Simulation summary

| formula | space group | lab value | theory | result |
|---|---|---|---|---|
| Sc₂Ru₂Si₂C | C2/m, #12 | - | r2SCAN meta-GGA | quadrupole coupling size (Ru) 20.1 MHz; highest NQR line (Ru) 5.39 MHz; field gradient Vzz (Si) 3.17 ×10²¹ V/m²; field gradient's asymmetry (Si) 0.81; field gradient Vzz (C) -3.31 ×10²¹ V/m²; field gradient's asymmetry (C) 0.41 |
| HfMn₂ | P6₃/mmc, #194 | - | r2SCAN meta-GGA | colour CIELAB (L*) 80; colour CIELAB (a*) 0.00; colour CIELAB (b*) 3; colour CIELAB (C*) 3 |
| CuIn₆Sb₂ | P6̄2m, #189 | - | r²SCAN+rVV10 | energy of formation 0.03 eV/atom |
| Cs2KCa2Cl7 | I4/mmm | - | r²SCAN+rVV10 shifted to the HSE06 gap | onset of direct absorption at 1 per μm 6.62 eV; computed onset above band gap 0.23 eV; onset of direct absorption at 10 per μm 7.32 eV; direct absorption at 589 nm 0.00 per μm; efficiency of an ideal solar cell 0.5 μm thick by direct absorption 0.0 % |
| C₁₄H₉F₅N₂O₂ | P2₁, #4 | - | r²SCAN+rVV10 | distance to the next valence band 0.00 eV |
| AgZn4 | Immm | - | r2SCAN meta-GGA | field gradient Vzz (Ag) 2.35 ×10²¹ V/m²; field gradient's asymmetry (Ag) 0.41 |
| tetragonal NbO(PO₄) | - | volume = 11.97 Å³/atom (diffraction) | r2SCAN meta-GGA | volume 12.1 Å³/atom |
| Rb₂TiHF₇ | P2₁/m, #11 | - | r²SCAN shifted to the HSE06 gap | refractive index at 589 nm (at 3° from c) 1.46; refractive index at 589 nm (along b) 1.47; refractive index at 589 nm (nearly perpendicular to the bc plane) 1.49 |
| LiCaP₃O₉ | P1̄, #2 | volume = 11.76 Å³/atom (296 K, diffraction) | r2SCAN meta-GGA | volume 11.8 Å³/atom |
| Ce₄B₄At₅ | C2/m, #12 | - | r²SCAN+rVV10 | mean Bader basin volume (Ce) 23.0 Å³; mean Bader basin volume (B) 12.9 Å³; mean Bader basin volume (At) 53.3 Å³ |
| Bi₃PtO₇ | C222₁, #20 | - | r2SCAN meta-GGA | energy of formation -1.05 eV/atom |
| Sc3AsS | Pnma | - | r2SCAN meta-GGA | nearest neighbours (Sc–S) 2.58 Å; nearest neighbours (Sc–As) 2.66 Å |
| GdThPd2 | Amm2 | - | r2SCAN meta-GGA | unscreened plasma energy of free electrons 4.24 eV; least unscreened plasma energy over polarisations 3.97 eV; lowest plasmon 12.34 eV; plasmonic quality −ε1/ε2 at 633 nm 0.03; sunlight absorbed by an opaque piece 43 %; daylight through a 10 nm film 30 % |
| AgCu₃Cr₄O₁₂ | Im3̄, #204 | - | r²SCAN+U | largest spin moment within a sphere 2.06 μB |
| TmHg₃ | P6₃/mmc, #194 | - | r2SCAN meta-GGA | states at Fermi level with spin-orbit coupling 0.47 per eV per atom |
| Na2FeGeF6 | P1 | - | r²SCAN+U | net moment 0.00 μB/atom |